Calculated properties

Compound  Space group  System  Theory  Remark  Result  measured
ZnPbAsSb  Cc  -  GGA-PBEsol  -  volume 29.2 Å³ per atom  -
ordered BeSiP0.5Sb1.5  C2  -  r2SCAN meta-GGA  without LO-TO splitting  highest zone-center phonon frequency 551 cm⁻¹  -
PtAl  P4/nmm  -  HSE06 hybrid DFT  doubtful: it includes the strain energy of another functional's geometry  formation energy -1.12 eV per atom  PtAl (P213): formation enthalpy = -47.95 kcal/mol, or -1.04 eV/atom (298 K)
NiCd  Pnma  -  GGA-PBEsol  -  formation energy 0.08 eV per atom  -
NiFeSe2  P-4m2  -  HSE06 hybrid DFT  not the ground state  net magnetic moment 1.00 μB per atom  -
CoPdCu2N  P4/mmm  biaxial ε_∥ = -3%, (001) plane  SCAN+rVV10  -  spin polarisation near the Fermi level -79.15 %; largest spin moment on one atom 1.621 μB; mean in-plane stress, positive in tension -12.66 GPa  -
InGaAlSb3  Cc  -  GGA-PBEsol  -  transverse speed of sound in a polycrystal 2.259 km/s; elastic Debye temperature 239.3 K; hole mass (harmonic mean over directions) 0.057 m_e  -
In2Sc2Ni  Fmmm  -  r2SCAN meta-GGA  -  density of states within about 0.4 eV of the Fermi level 0.719 states/eV per atom; highest zone-centre vibration of the computed cell 235.4 cm⁻¹  -
CuHgGaTe3  Cm  -  SCAN+rVV10  doubtful: it includes the strain energy of another functional's geometry  formation energy -0.21 eV per atom  -
LuNiF6  R-3  on the lattice of LuRhF6  HSE06 hybrid DFT  -  net magnetic moment 0.12 μB per atom  -
Al2PSb  R3m  -  GGA-PBEsol  -  volume 24.7 Å³ per atom  -
TiCo2Ga  Fm-3m  +4.5% biaxial strain in the (001) plane  GGA-PBEsol  -  density of states within about 0.2 eV of the Fermi level 0.593 states/eV per atom; mean Fermi velocity 2.450 10⁵ m/s; spin polarisation near the Fermi level 18.46 %; largest spin moment on one atom 0.525 μB; energy relative to the unstrained cell 36.50 meV/atom; mean in-plane stress, positive in tension 11.13 GPa  -
Nb3Se2Te4  P3m1  -  r2SCAN+rVV10  without LO-TO splitting  highest zone-center phonon frequency 273 cm⁻¹  -
CdAlB4  Immm  -  r2SCAN+D3(BJ)  -  density of states within about 0.2 eV of the Fermi level 0.135 states/eV per atom  -
caesium tantalate  Cmmm  -  MS2  -  computed band gap 2.13 eV  -
AgSn4  Ccce  -  DFT-LDA  -  volume 24.6 Å³ per atom  -
D022 VNi3  -  -  r2SCAN-L  -  density of states within about 0.2 eV of the Fermi level 0.672 states/eV per atom; mean Fermi velocity 2.699 10⁵ m/s  -
Ba6Bi3IBr2  C2/m  keeping the Sr6Bi3IBr2 lattice  r2SCAN meta-GGA  -  computed smallest direct gap 0.847 eV  -
ScZr3Ga2  P-4m2  -  r2SCAN meta-GGA  -  resistivity times mean free path, ρλ (along c) 28.74 10⁻¹⁶ Ω m²  -
stannite-type silver zinc tin sulfide  -  -  PET-OMAD-S+D3(BJ) (machine-learned potential)  -  lowest optical phonon at the zone centre (negative if imaginary) 44.41 cm⁻¹  -
aluminum orthophosphate  P21  biaxial ε_∥ = -1.2%, (001) plane  HISS  -  volume 15.8 Å³ per atom  unstrained AlPO4 (P3121): volume = 12.86 Å³/atom (diffraction)
La2Cu  P-3m1  -  GGA-PBEsol  -  density of states within about 0.2 eV of the Fermi level 0.934 states/eV per atom; shear modulus (Hill average) 12.47 GPa; Young's modulus (Hill average) 33.11 GPa; elastic constant C11 49.86 GPa; elastic constant C12 19.44 GPa; elastic constant C13 21.78 GPa  -
TiVPd8  P4/m  -  r2SCAN meta-GGA  -  net magnetic moment 0.25 μB per atom  -
Rb3AuI2  Immm  -  SG4  -  mean electron effective mass 0.71 electron masses  -